We ran SevenNet-l3i5+D3(BJ) (machine-learned potential) on In3Al2GaS2Se4 (Cm) and found that its bulk modulus is 27 GPa.
When the CdY4As4S (11-20) surface (R3m) (6.8 Å thick) is calculated with PBE, the surface energy σ is 0.63 J/m2.
We ran PBEsol on SiGe (C2/m) (biaxially strained by -1% in the (11-20) plane ({110} in cubic notation)) and found that its lattice parameter a is 6.721 Å, its b is 3.959 Å and its c-axis lattice parameter is 6.713 Å.
We ran r2SCAN on a (010) slab of barium diazenide (BaN2) (C2/c) (8.7 Å thick) and found that its surface energy σ is 0.68 J/m2.
We ran PBEsol on a substitutional Hg impurity at the Ga site (site 1 of 4) in Ga2InAlN2As2 (Pmm2) (with 25% mercury) and found that its lattice parameter a is 3.636 Å, its b is 3.595 Å, its c-axis lattice parameter is 21.84 Å, its doped-site bond distance d_avg, averaged over the 2 nearest neighbours is 2.298 Å and its per-atom volume change ΔV/V0 is 3.264 %.
When AuPt (P4/mmm) is calculated with SCAN (remark: doubtful), the electronic DOS in a window of about ±0.4 eV centered on the Fermi energy is 0.757 states/eV per atom.
We ran HSE06 on a (110) slab of indium mononitride (InN) (F-43m) (14.1 Å thick) and found that its valence band maximum below the vacuum level is 5.82 eV.
When a sheet of NbWS3Se (Cm) (1 layer) is calculated with r²SCAN+D3(BJ), the enthalpy of formation is -0.96 eV/atom.
We ran r2SCAN on Li3LaCSe (P3m1) and found that its CBM effective mass is 0.81 mₑ.
We ran PBE+D3 on BaSeS (Cc) (remark: doubtful) and found that its mh* (harmonic average over directions) is 1.410 mₑ.
We ran rigid-ion Morse (force field) on the TiGeO4 (100) surface (Pmn2_1) (8.7 Å thick) and found that its surface energy σ is 2.22 J/m2.
We ran PBEsol on the corundum divanadium trioxide (0001) surface (4.7 Å thick) and found that its mean nearest-neighbour distance is 1.816 Å, its distance between the top and bottom atomic planes of the slab is 3.640 Å and its shortest interatomic contact is 1.782 Å.
When an ultrathin sheet of Sb4S3Se3 (Pmn2_1) (1L nanosheet) is calculated with LDA (remark: doubtful: it includes the strain energy of another functional's geometry), the enthalpy of formation is -0.19 eV/atom.
We ran LDA on an ultrathin sheet of BiSnSbTe4 (R3m) (2-layer stack) (remark: doubtful) and found that its work function is 4.54 eV.
We ran HSEsol on an ultrathin sheet of stannic selenide (SnSe2) and found that its calculated widest DOS gap near the Fermi level EF is 1.400 eV and its calculated highest occupied to lowest unoccupied eigenvalue gap is 1.400 eV.
When the LiPd2Mn (110) surface (Fm-3m) (6.4 Å thick) is calculated with PBEsol, the spin polarization near the Fermi level is 0.93 % and the largest local spin magnetic moment μ_spin is 3.939 Bohr magnetons.
When a sheet of Ga2TeSe (P3m1) (1 layer) is calculated with PBEsol+D3(BJ), the calculated band gap Eg is 1.28 eV. Experimentally, GaTe0.5Se0.5 (alloy, monoclinic, C2/m) has a band gap of 1.8 eV (nanostructure, photoluminescence).
When a substitutional In impurity at the Ge site (site 1 of 12) in Ge3C (Cm) (1 of 36 replaced) is calculated with r2SCAN, the electronic DOS in a window of about ±0.4 eV centered on the Fermi energy is 0.086 states/eV per atom.
We ran optB86b-vdW on the AlTlPAs (11-20) surface (P3m1) (6.2 Å thick) and found that its electron affinity (EA) is 4.86 eV.
When a substitutional Se impurity at the As site (site 5 of 6) in GaB5As6 (Cm) (1 of 18 replaced) is calculated with MACE-MPA-0 (machine-learned potential), the energy of substitution is 0.27 eV.
We ran PBE on a neutral Al antisite on the Sc site (site 1 of 2) in AlSc3N4 (C2/m) (32-atom simulation cell) and found that its calculated widest DOS gap near the Fermi level EF is 0.491 eV and its calculated highest occupied to lowest unoccupied eigenvalue gap is 0.491 eV.
We ran PBEsol on a neutral vacancy on the Nb sublattice in NbTaS2F4 (P4/mmm) (32-atom simulation cell) (remark: doubtful: the average over energy may be far from the value at the Fermi level itself, and can even change the other way) and found that its electronic DOS in a window of about ±0.4 eV centered on the Fermi energy is 0.318 states/eV per atom.
We ran PBEsol on a substitutional Te impurity at the I site in a sheet of MgBrI (1 of 12 replaced) and found that its net spin magnetisation per cell is 1 Bohr magnetons and its largest local spin magnetic moment μ_spin is 0.306 Bohr magnetons.
We ran PET-MAD-S 1.6+D3(BJ) (machine-learned potential) on a neutral F interstitial defect in Ga3AsSb2 (I-4m2) (relative to the pure elements, supercell of 30 atoms) and found that its E_f is -2.19 eV.